When Zr$_{4}$C$_{5}$ [I4/m] is calculated with MACE-MPA-0 (machine-learned potential), the bulk modulus is 172 GPa.
When Ti$_{4}$ZnAlN$_{2}$ [P-6m2] is calculated with PBEsol, the bulk modulus is 160 GPa.
We ran SevenNet-0 (machine-learned potential) on MgHgZn2Te4 [I-42m] and found that its bulk modulus is 39 GPa.
We ran PET-OMAD-S (machine-learned potential) on Sr$_{2}$Zn$_{3}$HgAl$_{4}$ [Amm2] and found that its bulk modulus is 58 GPa.
When Ga$_{2}$Ge$_{2}$TeS [P2/m] is calculated with rVV10, the bulk modulus is 35 GPa.
We ran SevenNet-l3i5 (machine-learned potential) on Cs$_{5}$AuO$_{2}$Te [P4/mmm] and found that its bulk modulus is 16 GPa.
Experimentally, KN3 (I4/mcm) has a bulk modulus of 18.6 GPa (powder, X-ray equation of state). When KN$_{3}$ [R-3m] is calculated with PET-OMAD-S (machine-learned potential), the bulk modulus is 17 GPa.
When Au$_{4}$Se$_{4}$BrCl$_{3}$ [P1] is calculated with rVV10, the bulk modulus is 23 GPa.
We ran PBEsol on Ru$_{2}$CuAl$_{3}$ [Amm2] and found that its bulk modulus is 177 GPa.
We ran PBEsol on Pb$_{2}$Sn$_{2}$Se$_{3}$Te [Cm] and found that its bulk modulus is 49 GPa.
We ran PBEsol on W$_{2}$Nb$_{2}$Si$_{3}$Ge [Pm] and found that its bulk modulus is 193 GPa.
We ran MACE-MPA-0 (machine-learned potential) on PbGe7 [P-4m2] and found that its bulk modulus is 58 GPa.